Calculated properties

crystal; symmetry; case; method; volume [Å³/atom]; expt.
In2SeS; P3m1; at 4.5 GPa; PBE+D3(BJ); 24.8; -
HgSn2ZnO4; P4/nmm; -; rVV10; 16.5; -
MgGeSb2; R-3m; -; r2SCAN+D3(BJ); 24.4; -
2H delafossite copper aluminum oxide; -; -; DFT (LDA); 9.7; volume 9.99 Å³/atom (diffraction)
Sc3Ga2AlN6; Cm; at 16 GPa; PET-OMat-S (machine-learned potential); 11.3; -
HfZr2TiO8; Cm; -0.75% biaxial strain in the (010) plane; PET-OMat-S+D3(BJ) (machine-learned potential); 13.4; -
TaNbN2; P-6m2; +1.5% uniaxial strain along [11-20]; PET-OMat-S (machine-learned potential); 11.1; -
Ru5Cu2Al7; P4/mmm; -; DFT-r2SCAN; 13.2; -
WMo3S6Se2; Cm; +1.5% biaxial strain in the (100) plane; PBE+D3(BJ); 18.4; -
cubic aluminum antimonide; -; -; DFT (LDA); 28.5; volume 28.86 Å³/atom (diffraction)
TaVO5; Pm; -; PET-MAD-S 1.6 (machine-learned potential); 12.5; TaVO5 (Pnma): volume 16.19 Å³/atom (diffraction)
MnSnS2; C2/m; -; DFT-PBE; 20.9; -